Calculated properties

Calculations on Hg2ZnSSe2 in Cm with r2SCAN+D4 (remark: doubtful: the gap is so narrow that the bands may be crossed or inverted) yield a calculated band gap E_g of 0.10 eV. Calculations on dicobalt carbide (Co₂C) in No. 58 (-1.5% isotropic strain within the (001) plane) with HSE06 yield a calculated band gap E_g of 0.00 eV. With HSE06, we obtain for Na₂Cu₂ZrSe₄ in No. 12 a calculated band gap E_g of 0.50 eV. Calculations on TiNbMoAl₅ in No. 123 with LDA yield a calculated band gap E_g of 0.00 eV. With AK13, we obtain for ordered In₀.₈Al₀.₂P in No. 82 a calculated band gap E_g of 2.22 eV. Experiment gives In0.8Al0.2P (P63mc) a band gap of 1.8 eV (nanostructure, 300 K, broad cathodoluminescence peak assigned to the shell). With SG4, we obtain for Ba₂ZnTeO₆ in No. 225 a calculated band gap E_g of 0.82 eV. Experimentally, Ba2ZnTeO6 (12-layer polytype, R-3m) has a band gap of 3.52 eV (powder, UV-visible absorption). With r2SCAN+SOC, we obtain for Sr2MgSb2 in Cmc21 (-2.4% uniaxial strain along [001]) a calculated band gap E_g of 0.97 eV. Calculations on Hf₃TaN₄ in No. 25 (ε_[100] = +1.5%, uniaxial) with rev-vdW-DF2 yield a calculated band gap E_g of 0.00 eV. Calculations on CsYHgBr₆ in No. 149 (external pressure of 1 GPa) with evGW@r2SCAN yield a calculated band gap E_g of 4.75 eV. With HISS+SOC, we obtain for CuPt-ordered GaAs₀.₅Sb₀.₅ (ε_biax = +3% in the (0001) plane, all other strains zero) a calculated band gap E_g of 0.00 eV. Experimentally, unstrained GaAs0.5Sb0.5 (alloy, F-43m) has a band gap of 0.81 eV. With DD-r2SCANH, we obtain for Ga2Al2AsSb3 in Cm a calculated band gap E_g of 1.14 eV. Calculations on BaSbAs in No. 156 with HSE06 yield a calculated band gap E_g of 0.00 eV.